Simulation summary

| Crystal | Space group | Functional | Volume per atom [Å³ per atom] | observed |
|---|---|---|---|---|
| Nb5Bi2Te2 | Pmna | r2SCAN+rVV10 | 24.3 | - |
| Ru<sub>4</sub>Ba<sub>5</sub>O<sub>15</sub> | R-3m, no. 166 | r²SCAN | 14.7 | - |
| Nb6SiSb | Pm-3 | r²SCAN | 17.6 | - |
| K3BiSe3 | P213 | r2SCAN+rVV10 | 32.5 | volume 32.79 Å³/atom (100 K, diffraction) |